Crystal, Symmetry, Case, Theory, Remark, Result, experiment
Cr3W3Ge2, R32, -, PBEsol, -, lowest optical-branch frequency at the BZ center (negative for an imaginary mode) 129.3 cm^-1, -
CSe2, Pbcn, -, PBEsol+D3, -, calculated electronic band gap 1.6 eV, -
Br₂Pb₃Te₂, C2/m, -, r2SCAN, -, v_t (polycrystal) 1.133 km s⁻¹; θ_D from elastic constants 111.3 K, -
GaIn₃Sb₄, I4̄2m, -1% axial strain in the [110] direction, PBEsol, -, atomic volume 33 Å³/atom, -
HfN₂Zr, C2/m, "(001) biaxial strain, ε = +1%", r2SCAN, -, atomic volume 12 Å³/atom, -
Cu₄GeSe₆SiTe₂Zn₂, Pm, shear strain of +3.6% between the [010] and [100] directions, PET-MAD-S 1.6 (machine-learned potential), -, energy relative to the unstrained structure 2.896 meV/atom; stress in shear 1.137 GPa, -
titanium(IV) oxide(B), C2/m, +1% axial strain in the [100] direction, PBEsol, -, energy relative to the unstrained structure 0.676 meV/atom; axial stress under uniaxial loading (tensile positive) 2.021 GPa, -
Zr5Zn2Al, I4/mmm, -, optB88-vdW, -, calculated electronic band gap 0.0 eV, -
C₁₀H₁₂As₂, P1̄, -, r2SCAN+D3(BJ), doubtful: two programs disagree under rVV10, unit-cell edge length b 7.483 Å, -
Ca2SOCl2, C2, -, PBEsol+D3, -, harmonic average of the effective mass of holes over crystal directions 1.688 m0, -
AgCuNi₈, P4/m, lattice fixed to that of Pt₈CuAg, PBEsol, -, DOS within ~0.2 eV of E_F 1.903 states/eV per atom; degree of spin polarisation around E_F -76.89 %; maximum spin magnetic moment on a single atom 0.703 Bohr magnetons, -
Be₃S₃TeZn, Pm, -, MACE-MPA-0 (machine-learned potential), without LO-TO splitting, top zone-centre optical mode 492 cm^-1, -
Cr2Fe5Pd3, P2/m, +2.25% shear strain between [001] and [010], r2SCAN, -, stress in shear 1.611 GPa, -
AuPd2AgSn2, P3m1, -, PET-OMat-S (machine-learned potential), -, elastic stiffness coefficient c11 129.9 GPa; elastic stiffness coefficient c12 99.29 GPa; elastic stiffness coefficient c13 78.73 GPa; elastic stiffness coefficient c33 131.0 GPa; elastic stiffness coefficient c44 12.21 GPa, -
FeRh₆Ta, P4/mmm, -, PBEsol+SOC, -, DOS within ~0.2 eV of E_F 0.734 states/eV per atom; maximum spin magnetic moment on a single atom 2.982 Bohr magnetons; maximum absolute site-resolved orbital moment m_orb 0.078 Bohr magnetons, -
Ga₆K, Pm3̄m, -, N12, -, bulk modulus 32 GPa, -
RuTa₃W₂, Cmmm, -, r2SCAN, doubtful: it includes the strain energy of another functional's geometry, ΔH_f -0.3 eV atom⁻¹, -
RuV₇, I4/mmm, -4.5% axial strain in the [001] direction, r2SCAN, -, lattice parameter along the a axis 4.273 Å; cell parameter along the c axis 11.36 Å; density 7.327 g/cm3; average nearest-neighbor distance 2.539 Å; minimum first-shell distance around V 2.529 Å; longest V bond length in the first coordination shell 3.024 Å, -
AgTa₂, Fmmm, -, HSE06, -, calculated electronic band gap 0.0 eV, -
Ga₅NiPdSr, Imm2, -, AM05, doubtful: it includes the strain energy of another functional's geometry, ΔH_f -0.5 eV atom⁻¹, -
Ga₃In₅Se₈, P3m1, +1% axial strain in the [112̄0] direction, rev-vdW-DF2, -, calculated electronic band gap 0.2 eV, -
Hg₄S₄SeZn, P1, lattice fixed to that of ZnCd₄S₄Se, N12, doubtful: the gap is so narrow that the bands may be crossed or inverted, calculated minimum direct band gap 0.057 eV, -
HgMg₂Te₄Zn, Amm2, -, PBEsol, -, ΔH_f -0.5 eV atom⁻¹, -
SrGeF, R-3m, -, LDA, -, ΔH_f -2.4 eV atom⁻¹, -
AlB2-type manganese diboride, -, -, SCAN, -, DOS within ~0.4 eV of E_F 0.146 states/eV per atom; maximum spin magnetic moment on a single atom 3.056 Bohr magnetons, "ordered moment 2.6 μB (for Mn, by neutron diffraction)"
plumbic oxide (PbO₂), I4₁/amd, "(100) biaxial strain, ε = +1%", MACE-MPA-0 (machine-learned potential), -, atomic volume 17 Å³/atom, unstrained PbO2 (P42/mnm): volume 13.87 Å³/atom (diffraction)
C₅H₇N₁₁O₆, P1̄, at 2 GPa, r2SCAN+D3(BJ), -, lattice parameter along the a axis 6.417 Å; unit-cell edge length b 7.014 Å; cell parameter along the c axis 11.73 Å; density 2.046 g/cm3; average nearest-neighbor distance 1.172 Å; minimum first-shell distance around O 1.221 Å, "C5H7N11O6 (P-1): a = 6.843, b = 7.191, c = 12.012 Å (single crystal, 150 K, single-crystal X-ray diffraction, on the paper's own axes)"
Ag₂AuNi, P4/mmm, at 4.5 GPa, HSE06, -, calculated electronic band gap 0.0 eV, -
neptunium(III) chloride (NpCl₃), P6₃/m, -, r2SCAN, -, maximum spin magnetic moment on a single atom 3.961 Bohr magnetons; median energy of optical transitions 8.608 eV, -
CeO₄W, C2/c, -, PBEsol, -, DOS within ~0.4 eV of E_F 1.449 states/eV per atom; degree of spin polarisation around E_F 45.21 %; maximum spin magnetic moment on a single atom 0.551 Bohr magnetons, -
PbCO3, Pmmn, -, revPBE0, -, calculated electronic band gap 5.6 eV, PbCO3 (Pnma): band gap 4.4 eV
Pt₅SiZn, P4/mmm, -, SG4, -, elastic stiffness coefficient c44 94.19 GPa; Poisson's ratio from the Hill-averaged bulk and shear moduli 0.340; polycrystalline longitudinal elastic wave velocity v_l 4.566 km s⁻¹; v_t (polycrystal) 2.248 km s⁻¹; θ_D from elastic constants 305.5 K, -